Simulation summary

According to PET-OMAD-S (machine-learned potential), Cd3PAs (space group Pmm2) has a volume of 24.1 Å³ per atom.

At the r2SCAN level, Co6FePt7 (space group P4/mmm) (-1.5% biaxial strain in the (001) plane) shows a density of states within about 0.4 eV of the Fermi level of 0.767 states/eV per atom, a spin polarisation near the Fermi level of -59.00 % and a largest spin moment on one atom of 3.231 μB.

At the r2SCAN level, calcium magnesium silicide (space group Pnma) (+2.4% uniaxial strain along [001]) shows a volume of 23.1 Å³ per atom. Measurements on unstrained CaMgSi (Pnma) find a volume of 22.93 Å³/atom (296 K, diffraction).

According to HSEsol, Ba2SrTi3O9 (space group Pm) has a computed band gap of 3.60 eV.

At the LDA level, AgIn (space group C2/m) (+1.5% biaxial strain in the (001) plane) (remark: doubtful) shows an energy relative to the unstrained cell of 2.655 meV/atom.

According to PBEsol+SOC, a two-dimensional crystal of molybdenum disulfide has a computed smallest direct gap of 1.736 eV.

According to PBE, Ti3InN4 (space group Pm-3m) (on the lattice of Zr3InN4) has a magnetic moment of 0.07 μB per atom.

At the MACE-MPA-0 (machine-learned potential) level, N2NbTi (space group P3m1) (remark: without LO-TO splitting) shows a highest zone-center phonon of 573 cm⁻¹.